Calculated properties

| Crystal | Space group | Case | experiment | Functional | Remark | Computed band gap [eV] |
|---|---|---|---|---|---|---|
| LiAgScAlSe4 | I-4 | - | - | r2SCANh | - | 3.0 |
| TaMoGe2Si2 | Amm2 | - | - | HSE06 | - | 0.0 |
| ScTiRu6B | F-43m | - | - | SOGGA | - | 0.0 |
| NbRu4CuAl4(010) | Amm2 | 8.4 Å thick film | - | r²SCAN | - | 0.0 |
| LuPb2(100) | I4/mmm | 9.6 Å thick film | - | HSE06 | - | 0.0 |
| BiPO4 | Cmcm | (100) surface, 3.5 Å film | bulk BiPO4 (phase not stated): optical gap 4.2 eV (Tauc-type extrapolation, hydrothermal powder, UV-Vis diffuse reflectance) | HSE06 | - | 4.7 |
| Zr2PdAl2(100) | P4/mbm | 19.4 Å thick film | - | HSE12 | - | 0.0 |
| HfH2Se2 | C2/m | - | - | r²SCAN | - | 1.0 |
| B2 AgCd(110) | - | 11.7 Å thick film | bulk AgCd (Pm-3m): band gap 0 eV (metallic, no gap) | PBEsol | - | 0.0 |
| EuIr2Si2 | I4/mmm | - | band gap 0 eV (a metal, no gap) | PBEsol+SOC | - | 0.0 |
| Ag3ScAl2O6 | C2/m | - | - | BEEF-vdW | - | 1.6 |
| Ti2RuB2(100) | P4/mbm | 5.8 Å thick film | - | mBEEF | - | 0.0 |
| Pb3SnSSe3 | Cm | (010) surface, 6.4 Å film | - | r²SCAN | - | 0.7 |
| Zr2N2O | C2/m | - | - | HSE12s | - | 3.1 |
| Y2ScRh3 | - | (010) surface slab, t_film ≈ 14 Å, surface ∥ parent {110}_cubic | - | PBEsol | - | 0.0 |
| SrPt2GaAl | I-4m2 | - | - | HSE06 | - | 0.0 |
| β-TeI | - | two-dimensional crystal, layer number N = 1 | bulk TeI (β, C2/m): band gap 0.78 eV (single crystal, thermal gap from conductivity, electrical conductivity vs temperature) | revTPSS | - | 1.2 |
| Sr2MnO3F(100) | P4/nmm | 3.8 Å thick film | - | HSE06 | not the ground state | 2.0 |
| WSSe | Pm | two-dimensional crystal, 4-layer slab | WSSe (P3m1): optical gap 1.9 eV (film, 1 layer, 0 K, photoluminescence) | HSE06+D3(BJ) | - | 1.6 |
| Ir3Se2Te4 | C2/m | - | - | r2SCAN-L | - | 0.0 |
| La5Zn4Al | P4/mmm | (110) surface, 10.4 Å film | - | r2SCAN+SOC | - | 0.0 |
| La3Pd | - | (100) surface slab, around 7 Å in thickness | - | HSE06 | - | 0.0 |
| Ba2SiSe3S2 | Cm | - | - | r2SCAN50 | - | 4.3 |
| LuAlTa2O8 | P2 | - | - | HSE06 | - | 5.2 |